PBE gives Na2TaNbO6 (R-3, #148) (remark: doubtful) a m_e* of 0.48 m_0.

PBE gives a two-dimensional structure of ZnTeO4 (at the lattice parameters of ZnWO4) an ionization potential of 7.89 eV.

PBEsol gives Zr4NbO10 (Immm, #71) a V/N of 10.7 Å^3/atom.

PBEsol gives CsSnClIBr (P4/mmm, #123) (ε = +2.4% along [100], all other strain components zero) (remark: doubtful: the gap is so narrow that the bands may be inverted) an orientationally averaged effective hole mass (harmonic average) of 0.038 m_0.

PBE gives CoRuAl2 (P4/mmm, #123) (under uniaxial strain of -1.5% in the [001] direction) a V/N of 12.6 Å^3/atom.

PBEsol predicts that CsLiTa2O6 (Fm-3m, #225) (at p = 2.5 GPa) has an a-axis length of 8.003 angstrom, a mass density of 7.745 g/cm^3, a mean nearest-neighbour distance of 2.167 angstrom and a mean distance d_avg of the 12 nearest atoms from the Cs site of 2.830 angstrom.

PBEsol gives RuNi3Ge2Si2 (Pm, #6) (-2% isotropic strain within the (001) plane) an a-axis length of 5.377 angstrom, a unit-cell edge length b of 3.041 angstrom, a lattice constant c of 6.160 angstrom, a mass density of 7.890 g/cm^3, a mean nearest-neighbour distance of 2.319 angstrom and a shortest Ge–X distance (X in the first shell) of 2.333 angstrom.

As measured, Si3N4 (β, P63/m) at ambient pressure has a = 7.606, c = 2.909 Å and a density of 3.19 g/cm³ (x-ray diffraction). PBEsol predicts that β-Si3N4 (P63/m) (at 5 GPa) has an a-axis length of 7.575 angstrom, a lattice constant c of 2.894 angstrom, a mass density of 3.240 g/cm^3, a mean nearest-neighbour distance of 1.726 angstrom, a shortest N–X distance (X in the first shell) of 1.723 angstrom and a longest N bond length in the first coordination shell of 1.731 angstrom.

LDA gives MgZn4S5 (R3m) (at 4 GPa) a volumetric strain of -4.418 %.

r2SCAN gives YScB2S6 (R-3) a m_e* of 1.00 m_0.

PBEsol gives AuZnAl (F-43m) (on the lattice of PtZnAl) a lowest q = 0 optical phonon frequency ν_opt (minus sign if imaginary) of 181.8 cm⁻¹.

MACE-MPA-0 (machine-learned potential) gives CaCdAsI (Pmm2, #25) (remark: without LO-TO splitting) a highest-frequency Γ mode without LO–TO splitting of 249 cm⁻¹.

PBE gives VWO5 (I4mm, #107) (at p = 3 GPa) (remark: doubtful) a total magnetic moment per atom of 0.03 μ_B/atom.

HSE03 gives CsVMo2O8 (P-3m1) (at 2 GPa) a total magnetic moment per atom of 0.17 μ_B/atom.

PBE predicts that In2Ga5As7 (R3m, #160) (+1% isotropic strain within the (0001) plane) has a lattice strain perpendicular to the (0001) planes of -0.447 %.

PBEsol gives Cu2In2S3Se (C2) a Hill shear modulus of 25.47 GPa, a Hill-averaged Young's modulus of 68.39 GPa, a Hill-averaged Poisson ratio of 0.343, a longitudinal acoustic velocity (polycrystalline average) of 4.555 km s⁻¹, a polycrystalline transverse sound velocity of 2.228 km s⁻¹ and a Debye temperature from elastic constants of 267.9 K.

PBE gives MgCu2VO4 (P-6m2, #187) a calculated bandgap energy of 0.00 eV.

As measured, AlN (P63mc) has a static permittivity of 8.9. PBEsol gives rock-salt aluminium nitride a static k value of 17.3.

PBE predicts that Zn2Hg2S3Se (R3m, #160) has a calculated bandgap energy of 0.25 eV.

PBE gives HfTi3N4 (P4/mmm, #123) (-1.5% isotropic strain within the (100) plane) a lattice constant c of 8.528 angstrom, a mass density of 7.831 g/cm^3, a mean nearest-neighbour distance of 2.085 angstrom, a shortest Ti–X distance (X in the first shell) of 2.028 angstrom, a longest Ti bond length in the first coordination shell of 2.236 angstrom and a lattice strain perpendicular to the (100) planes of 0.936 %.

PBEsol gives BaSrZr2O6 (P4/mmm) (remark: doubtful) an orientationally averaged effective hole mass (harmonic average) of 1.225 m_0.

PET-OMat-S (machine-learned potential) predicts that TaNbO5 (P21/m) has a V/N of 14.4 Å^3/atom.

r2SCAN gives a sheet of Hf2VS4Se2 a total magnetic moment per atom of 0.12 μ_B/atom.

PET-OMat-S (machine-learned potential) gives Ta2TiN3 (P-6) a Hill shear modulus of 161.2 GPa, a Hill-averaged Young's modulus of 401.2 GPa, a C11 of 456.2 GPa, a C12 of 178.4 GPa, a C13 of 126.3 GPa and a C33 of 581.5 GPa.

PBEsol predicts that In2Ga2P3Sb (Amm2) (Pm order) has an a-axis length of 4.118 angstrom, a unit-cell edge length b of 8.190 angstrom, a lattice constant c of 11.74 angstrom, a mass density of 4.897 g/cm^3 and a mean nearest-neighbour distance of 2.459 angstrom.

r2SCAN predicts that Pb3Ti2SnO9 (Pm) (+1.5% biaxial strain in the (001) plane) has an orientationally averaged effective hole mass (harmonic average) of 0.635 m_0, a strain energy of 4.164 meV per atom and a ⟨σ_∥⟩ (tension positive) of 3.494 GPa.

In the lab, InAs (F-43m) shows a shear modulus of 28 GPa, a Young's modulus of 74 GPa and a Poisson's ratio of 0.282 (isotropic average of measured elastic constants). PBEsol gives InAs (Pa-3) a Hill shear modulus of 26.58 GPa, a Hill-averaged Young's modulus of 68.69 GPa, a C11 of 88.97 GPa, a C12 of 38.11 GPa, a C44 of 27.38 GPa and a Hill-averaged Poisson ratio of 0.292.

LDA gives RuPt2NiSi2 (R-3m, #166) a calculated bandgap energy of 0.00 eV.

SevenNet-l3i5 (machine-learned potential) predicts that Ta3NbN4O4 (Cm) (-2% biaxial strain in the (100) plane) has a V/N of 13.6 Å^3/atom.

r2SCAN gives InGaAs2 (P4/mmm) a DOS near E_F (about ±0.2 eV) of 0.357 states/eV per atom and an average Fermi velocity of 9.078 10⁵ m/s.

PBE+D3(BJ) predicts that TaWMo2Se8 (Cm, #8) (under uniaxial strain of +1.5% in the [001] direction) has a calculated bandgap energy of 0.00 eV.

r2SCAN predicts that Mn2FePtNi4 (Pmm2) (+3% biaxial strain in the (010) plane, other dimensions held) has a total magnetic moment per atom of 1.68 μ_B/atom.